| formula | space group | case | method | remark | result | measured |
|---|---|---|---|---|---|---|
| cadmium orthogermanate | I-42m | - | r²SCAN+D3(BJ)-ATM | - | V/N 16.0 Å³ per atom | Cd2GeO4 (Pnma): volume = 13.54 Å³/atom (diffraction) |
| GaAlIn4N6 | Pm | uniaxial [100] strain of +2% | HSE06 | without LO-TO splitting | highest optical phonon frequency at Γ 688 cm-1 | - |
| CsNa2BiBr6 | R3 | +1.2% biaxial strain in the (0001) plane | r2SCAN | - | min. optical phonon freq. at Γ (imag. as negative) 28.64 cm-1; average high-frequency dielectric constant 3.199; zero-frequency electronic refractive index (directional average) 1.789; birefringence Δn (n<sub>e</sub> − n<sub>o</sub>) -0.021 | - |
| TiHf<sub>2</sub>S<sub>5</sub>Se | Cm | uniaxial [100] strain of +4.5% | PET-OMAD-S+D3(BJ) (machine-learned potential) | without LO-TO splitting | highest optical phonon frequency at Γ 339 cm-1 | - |
| AuGe2 | C2/c | - | PBEsol | - | V/N 18.2 Å³ per atom | - |
| Ru<sub>2</sub>LuB<sub>2</sub> | I4/mmm | - | PBEsol | - | single-crystal elastic constant C33 166.3 GPa; single-crystal elastic constant C44 36.25 GPa; Poisson's ratio (Voigt–Reuss–Hill average) 0.154; longitudinal sound velocity v<sub>l</sub> (polycrystalline) 3.769 km s⁻¹; isotropic aggregate V<sub>S</sub> 2.412 km s⁻¹; Θ<sub>D</sub> (elastic) 330.9 K | - |
| Be<sub>4</sub>TeO<sub>3</sub> | Amm2 | - | TM | doubtful: the cell and its end members may not have kept one structure | ΔH<sub>mix</sub> relative to BeO (P42/mnm) and BeTe (P42/mnm) 596.6 meV atom⁻¹ | - |
| CaNa<sub>2</sub>Cl<sub>4</sub> | Cmmm | - | LDA | - | bulk modulus B 23 GPa | - |
| Cd<sub>2</sub>Cs<sub>2</sub>SPo<sub>2</sub> | C2/m | +3% axial strain along [001] at fixed cross-section | HSE06 | - | avg. NN distance r<sub>NN</sub> 2.915 Å; min. Cs–1NN distance 3.456 Å; distance from cesium to the furthest atom in its first coordination sphere 3.456 Å | - |
| ordered Cs<sub>0.5</sub>K<sub>0.5</sub>NaSe | P4mm | - | PBEsol | without LO-TO splitting | highest optical phonon frequency at Γ 195 cm-1 | - |
| ordered Ag<sub>2</sub>Si<sub>0.5</sub>Ge<sub>0.5</sub>O<sub>3</sub> | Cm | - | revTPSS | - | DOS within ~0.4 eV of E<sub>F</sub> 0.293 states/eV per atom | - |
| CuPtAsS<sub>2</sub> | Cmc2<sub>1</sub> | - | r2SCAN | - | ρ<sub>calc</sub> 7.546 g/cm^3; avg. NN distance r<sub>NN</sub> 2.290 Å; length of lattice vector a 3.767 Å; lattice constant b 15.83 Å; unit-cell edge length c 5.872 Å; average bond length from As to its 4 closest atoms 2.412 Å | a = 3.756, b = 15.876, c = 5.852 Å (diffraction, on the paper's own axes); CuPtAsS2 (daomanite, Ama2): density = 7.57 g/cm³ |
| lonsdaleite silicon | - | - | r2SCAN | - | V/N 20.2 Å³ per atom | Si (Fd-3m): volume = 20.02 Å³/atom (298 K, diffraction) |
| wurtzite indium phosphide | - | uniaxial [1-100] strain of +1% | HSE06 | - | calculated VBM–CBM gap 1.40 eV | InP (P63mc): band gap = 1.42 eV (nanostructure, 300 K, photoluminescence) |
| BiTeH | P-1 | - | r²SCAN+rVV10 | - | min. optical phonon freq. at Γ (imag. as negative) -38.30 cm-1 | - |
| VNbO<sub>5</sub> | P4/nmm | - | rSCAN | doubtful: it includes the strain energy of another functional's geometry | enthalpy of formation -2.72 eV/atom | - |
| SbAsS2F2 | Pmn21 | - | SevenNet-l3i5+D3(BJ) (machine-learned potential) | doubtful: it relaxed to a cell whose proportions differ from the given one's by over 8% | enthalpy of formation -1.11 eV/atom | - |
| Cu<sub>3</sub>CaGe | P4mm | - | PBEsol | - | single-crystal elastic constant C33 147.8 GPa; single-crystal elastic constant C44 38.80 GPa; directionally averaged bare plasma frequency 6.316 eV; ħω_p,ab 5.596 eV; Drude ħω_p (c-axis component) 7.551 eV; ρ<sub>0λ</sub> averaged over transport directions 9.811 10⁻¹⁶ Ω m² | - |
| dinickel boride | I4/mcm | under an applied pressure of 3 GPa | r2SCAN | - | volume change -1.056 % | - |
| TlSe-type In<sub>0.5</sub>Ga<sub>0.5</sub>Se | - | - | LDA | - | enthalpy of formation -0.47 eV/atom | - |
| InScS<sub>2</sub> | R-3m | - | LDA | - | min. optical phonon freq. at Γ (imag. as negative) 55.59 cm-1 | - |
| RhFeSrP<sub>2</sub> | I-4m2 | - | HSE06 | - | enthalpy of formation -0.73 eV/atom | - |
| CaAuAl6 | P4/mmm | - | MACE-MPA-0 (machine-learned potential) | - | polycrystalline shear modulus in the Voigt-Reuss-Hill approximation 31.98 GPa; isotropic Young's modulus in the Voigt–Reuss–Hill (VRH) scheme 83.29 GPa; single-crystal elastic constant C11 106.2 GPa; single-crystal elastic constant C12 37.83 GPa; single-crystal elastic constant C13 58.58 GPa; single-crystal elastic constant C33 114.6 GPa | - |
| GaZnTi<sub>2</sub> | P4/mmm | - | PBEsol | without LO-TO splitting | highest optical phonon frequency at Γ 266 cm-1 | - |